Computed values

We ran GAM on SrTa2O6 (P4/mmm) (remark: without LO-TO splitting) and found that its highest zone-center phonon frequency is 849 cm⁻¹.
When Cd3Se2Te (P3m1) (+1.5% biaxial strain in the (0001) plane) is calculated with DFT (PBEsol) (remark: without LO-TO splitting), the highest zone-center phonon frequency is 190 cm⁻¹.
When ordered Cd0.6Zn0.4Se0.8Te0.2 (Cm) (under 2 GPa) is calculated with DFT (PBEsol) (remark: without LO-TO splitting), the highest zone-center phonon frequency is 229 cm⁻¹.
When TlInSeCl6 (I-4) is calculated with r2SCAN meta-GGA (remark: without LO-TO splitting), the highest zone-center phonon frequency is 290 cm⁻¹.
We ran HSE06 hybrid DFT on HfCu2Zn (P4/mmm) (remark: without LO-TO splitting) and found that its highest zone-center phonon frequency is 173 cm⁻¹.
We ran r2SCAN meta-GGA on MgCrO4 (P2_1/c) (remark: without LO-TO splitting) and found that its highest zone-center phonon frequency is 1061 cm⁻¹.
When ScIn2Al (P4/mmm) is calculated with HSE12s (remark: without LO-TO splitting), the highest zone-center phonon frequency is 247 cm⁻¹.
We ran PET-OMAD-S (machine-learned potential) on SrCuSF (P4/nmm) (remark: without LO-TO splitting) and found that its highest zone-center phonon frequency is 321 cm⁻¹.
When MoN2 (Fd-3m) is calculated with DFT (PBEsol) (remark: without LO-TO splitting), the highest zone-center phonon frequency is 1166 cm⁻¹.
When N (C222_1) (under 2 GPa) is calculated with vdW-DF3-opt1 (remark: without LO-TO splitting), the highest zone-center phonon frequency is 2373 cm⁻¹. Measurements on N2 (Pa-3) at ambient pressure find a highest zone-centre phonon of 2328 cm⁻¹ (Raman).
When BeMg4Se5 (I-4) (on the lattice of BeCd4Se5) is calculated with DFT (PBEsol) (remark: without LO-TO splitting), the highest zone-center phonon frequency is 416 cm⁻¹.
When LaCu2In3 (P6/mmm) is calculated with r2SCAN meta-GGA (remark: without LO-TO splitting), the highest zone-center phonon frequency is 212 cm⁻¹.
When SrScPt2Ga2 (P-3m1) is calculated with DFT (PBEsol) (remark: without LO-TO splitting), the highest zone-center phonon frequency is 235 cm⁻¹.
We ran r2SCAN meta-GGA on Pb3O4 (Pbam) (remark: without LO-TO splitting) and found that its highest zone-center phonon frequency is 516 cm⁻¹. As measured, Pb3O4 (minium, P42/mbc) has a highest zone-centre phonon of 548 cm⁻¹ (powder, 295 K, micro-Raman).
We ran HSE06 hybrid DFT on AlVO4 (F-43m) (ε_biax = -2% in the (001) plane) (remark: without LO-TO splitting) and found that its highest zone-center phonon frequency is 1093 cm⁻¹.
When In5AlP4As2 (P3m1) ((0001) in-plane biaxial strain of +2.4%, no out-of-plane cell relaxation) is calculated with PET-MAD-S 1.6 (machine-learned potential) (remark: without LO-TO splitting), the highest zone-center phonon frequency is 408 cm⁻¹.
We ran DFT (PBEsol) on CaFe2O4-type SrIn2O4 (remark: without LO-TO splitting) and found that its highest zone-center phonon frequency is 586 cm⁻¹.
We ran rev-vdW-DF2 on SrPdSb (P-6m2) (+2% uniaxial strain along [1-100]) (remark: without LO-TO splitting) and found that its highest zone-center phonon frequency is 182 cm⁻¹.
When HfZr2MoN4 (P3m1) is calculated with PET-OMat-S (machine-learned potential) (remark: without LO-TO splitting), the highest zone-center phonon frequency is 612 cm⁻¹.
We ran HSE06 hybrid DFT on SiGe4C (P3m1) (under 1.5 GPa) (remark: without LO-TO splitting) and found that its highest zone-center phonon frequency is 668 cm⁻¹.
We ran HSE06+D3 on SiSSe (C2/m) (ε_biax = -3% in the (001) plane) (remark: without LO-TO splitting) and found that its highest zone-center phonon frequency is 604 cm⁻¹.
We ran r2SCAN meta-GGA on LaPd2Ga (R-3m) (remark: without LO-TO splitting) and found that its highest zone-center phonon frequency is 191 cm⁻¹.
We ran PET-MAD-S 1.6 (machine-learned potential) on ScPt2Zn2Ga2 (R-3m) (remark: without LO-TO splitting) and found that its highest zone-center phonon frequency is 250 cm⁻¹.
We ran DFT-LDA on BaCaBO3F (P-6) (remark: without LO-TO splitting) and found that its highest zone-center phonon frequency is 1294 cm⁻¹.